Computed values

HISS run on Ag3Ni2Rh [P4/mmm, #123] (remark: doubtful; without LO-TO splitting) finished: maximum zone-center phonon frequency (no LO-TO splitting) = 200 cm⁻¹
DFT (PBEsol) run on chalcopyrite zinc silicon phosphide [I-42d, #122], uniaxial strain ε = +1.6% along [100] (remark: without LO-TO splitting) finished: maximum zone-center phonon frequency (no LO-TO splitting) = 480 cm⁻¹; vs experimental value: unstrained ZnSiP2 (I-42d): highest zone-centre phonon 494 cm⁻¹ (optical phonon spectroscopy)
CAM-B3LYP+SOC run on AgLiBeGeS4 [I-4, #82] (remark: without LO-TO splitting) finished: maximum zone-center phonon frequency (no LO-TO splitting) = 552 cm⁻¹
PET-OMAD-S (machine-learned potential) run on CsAgAsCl6 [C2], +1% uniaxial strain along [001], other dimensions held (remark: without LO-TO splitting) finished: maximum zone-center phonon frequency (no LO-TO splitting) = 273 cm⁻¹
DFT (PBEsol) run on Ga2AlGe [P4/mmm, #123] (remark: without LO-TO splitting) finished: maximum zone-center phonon frequency (no LO-TO splitting) = 214 cm⁻¹
r2SCAN meta-GGA run on AgSnSb [F-43m] (remark: doubtful: differences from other cells or methods may come from unequal k-meshes, smearings or other settings; without LO-TO splitting) finished: maximum zone-center phonon frequency (no LO-TO splitting) = 105 cm⁻¹
BLYP+U run on Be3HgS3Se [P3m1] (remark: without LO-TO splitting) finished: maximum zone-center phonon frequency (no LO-TO splitting) = 597 cm⁻¹
r²SCAN+D3(BJ) run on MoW3S5Se3 [P3m1, #156], ε = +1.6% along [11-20], all other strain components zero (remark: without LO-TO splitting) finished: maximum zone-center phonon frequency (no LO-TO splitting) = 462 cm⁻¹
rVV10 run on GaPSe4 [P-42c, #112], at p = 0.5 GPa (remark: without LO-TO splitting) finished: maximum zone-center phonon frequency (no LO-TO splitting) = 407 cm⁻¹
HSE06 hybrid DFT run on RhFe3 [Pm-3m, #221] (remark: not the ground state; without LO-TO splitting) finished: maximum zone-center phonon frequency (no LO-TO splitting) = 285 cm⁻¹
PET-MAD-S 1.6 (machine-learned potential) run on In2Ga3AlP6 [P-4m2] (remark: without LO-TO splitting) finished: maximum zone-center phonon frequency (no LO-TO splitting) = 447 cm⁻¹
rigid-ion Morse (force field) run on ZrZn2O4 [Pbam, #55] (remark: without LO-TO splitting) finished: maximum zone-center phonon frequency (no LO-TO splitting) = 818 cm⁻¹
PET-MAD-S 1.6 (machine-learned potential) run on NbZrSb [I4/mmm, #139], +1% equibiaxial strain in (100) (remark: without LO-TO splitting) finished: maximum zone-center phonon frequency (no LO-TO splitting) = 219 cm⁻¹
PET-OMAD-S (machine-learned potential) run on SbInSe2 [R3m], on the lattice of AlInSe2 (remark: without LO-TO splitting) finished: maximum zone-center phonon frequency (no LO-TO splitting) = 194 cm⁻¹
PET-OMat-S (machine-learned potential) run on L12 CrPt3 [Pm-3m], +1.5% biaxial strain in the (110) plane (remark: without LO-TO splitting) finished: maximum zone-center phonon frequency (no LO-TO splitting) = 197 cm⁻¹
DFT (PBEsol) run on CaCd2Sb2 [P-3m1], at 6 GPa (remark: without LO-TO splitting) finished: maximum zone-center phonon frequency (no LO-TO splitting) = 193 cm⁻¹